According to PBEsol, Ta5N6 (P63/mcm, #193) (biaxially strained by -1% in the (0001) plane) has a unit cell dimension a of 5.120 Å, a lattice parameter c of 10.42 Å, a crystal density of 13.88 g/cm^3, a mean NN distance of 2.131 Å, a minimum first-shell distance around N of 2.121 Å and a longest N–neighbour distance in the first coordination sphere of 2.181 Å. Experimentally, unstrained Ta5N6 (hexagonal, P63/mcm) has a = 5.16, c = 10.27 Å (X-ray and neutron diffraction).
According to PBE, AgCu7O4 (R-3m) (-1.5% uniaxial strain along [1-100]) has a unit cell dimension a of 6.081 Å, a lattice parameter c of 15.64 Å, a crystal density of 6.074 g/cm^3, a mean NN distance of 1.889 Å, a minimum first-shell distance around O of 1.834 Å and a longest O–neighbour distance in the first coordination sphere of 1.908 Å.
According to PBEsol, AlGaO3 (R32) has a unit cell dimension a of 4.894 Å, a lattice parameter c of 13.23 Å, a crystal density of 5.254 g/cm^3 and a mean NN distance of 1.897 Å.
According to PBE, Co2GeSi (P21) (-0.5% uniaxial strain along [001]) has a unit cell dimension a of 6.406 Å, a lattice constant b of 4.536 Å, a lattice parameter c of 6.401 Å, a crystal density of 7.806 g/cm^3, a mean NN distance of 2.334 Å and a minimum first-shell distance around Co of 2.289 Å.
According to PBEsol, Ga6PAs5 (P3m1) has a unit cell dimension a of 3.964 Å, a lattice parameter c of 19.61 Å, a crystal density of 5.127 g/cm^3 and a mean NN distance of 2.424 Å.
At the PBE level, γ-CuI shows a unit cell dimension a of 6.109 Å, a crystal density of 5.547 g/cm^3, a mean NN distance of 2.645 Å, a minimum first-shell distance around I of 2.645 Å and a longest I–neighbour distance in the first coordination sphere of 2.645 Å. Experimentally, it has a = 6.04 Å (zincblende (B3), 298 K) and a density of 5.63 g/cm³ (marshite).
At the PBE level, SnSi3O8 (Fmm2, #42) (under an applied pressure of 4 GPa) shows a unit cell dimension a of 5.442 Å, a lattice constant b of 13.02 Å, a lattice parameter c of 13.30 Å, a crystal density of 2.331 g/cm^3, a mean NN distance of 1.634 Å and a minimum first-shell distance around O of 1.595 Å.
At the LDA level, TiW2HfSi4 (Pmm2, #25) (biaxially strained by +1.2% in the (001) plane) shows a unit cell dimension a of 3.004 Å, a lattice constant b of 8.010 Å, a lattice parameter c of 5.060 Å, a crystal density of 9.632 g/cm^3, a mean NN distance of 2.585 Å and a minimum first-shell distance around Hf of 2.717 Å.
At the PBEsol level, CrMnO4 (Cmmm, #65) shows a unit cell dimension a of 6.206 Å, a lattice constant b of 6.212 Å, a lattice parameter c of 2.852 Å, a crystal density of 5.163 g/cm^3, a mean NN distance of 1.876 Å and a minimum first-shell distance around O of 1.875 Å.
At the PBE level, CoNi3Si8 (Cmmm, #65) shows a unit cell dimension a of 7.652 Å, a lattice constant b of 10.77 Å, a lattice parameter c of 3.833 Å, a crystal density of 4.831 g/cm^3, a mean NN distance of 2.323 Å and a minimum first-shell distance around Si of 2.309 Å.
According to PBEsol, Cs2Pb2Br3Cl3 (R-3m, #166) (biaxially strained by +2% in the (0001) plane) has a unit cell dimension a of 8.278 Å, a lattice parameter c of 19.33 Å, a crystal density of 4.457 g/cm^3, a mean NN distance of 3.096 Å, a minimum first-shell distance around Pb of 2.820 Å and a longest Pb–neighbour distance in the first coordination sphere of 2.946 Å.
According to PBEsol, VF2 (P42/mnm, #136) (biaxially strained by +1% in the (001) plane) has a unit cell dimension a of 4.780 Å, a lattice parameter c of 3.220 Å, a crystal density of 4.014 g/cm^3, a mean NN distance of 2.068 Å, a minimum first-shell distance around V of 2.068 Å and a longest V–neighbour distance in the first coordination sphere of 2.077 Å. In experiments on unstrained VF2 (P42/mnm), a = 4.803, c = 3.235 Å (diffraction) and the density is 3.96 g/cm³ (293 K).
According to r2SCAN, rutile NbO2 (under an applied pressure of 6 GPa) has a unit cell dimension a of 4.911 Å, a lattice parameter c of 2.865 Å, a crystal density of 6.005 g/cm^3, a mean NN distance of 1.988 Å, a minimum first-shell distance around Nb of 1.988 Å and a longest Nb–neighbour distance in the first coordination sphere of 2.063 Å. In the lab, NbO2 (rutile type, P42/mnm) at ambient pressure shows a density of 5.9 g/cm³. In the lab, NbO2 (rutile, P42/mnm) at ambient pressure shows a = 4.846, c = 3.031 Å (high-temperature form).
At the PBEsol level, wurtzite MgTe (+3% uniaxial strain parallel to [1-100]) shows a unit cell dimension a of 4.651 Å, a lattice parameter c of 7.350 Å, a crystal density of 3.744 g/cm^3, a mean NN distance of 2.794 Å, a minimum first-shell distance around Mg of 2.794 Å and a longest Mg–neighbour distance in the first coordination sphere of 2.810 Å. In the lab, unstrained MgTe (wurtzite, P63mc) shows a = 4.54, c = 7.39 Å (298 K) and a density of 3.85 g/cm³.
According to PBEsol, Co2Ni2BiAs3 (Pmm2, #25) (under an applied pressure of 20 GPa) has a unit cell dimension a of 3.536 Å, a lattice constant b of 4.860 Å, a lattice parameter c of 6.208 Å, a crystal density of 10.41 g/cm^3, a mean NN distance of 2.323 Å and a mean Bi-site bond distance (CN = 6) of 2.490 Å.
According to PBE, Er3Co6Al2 (Im-3m) has a unit cell dimension a of 8.834 Å.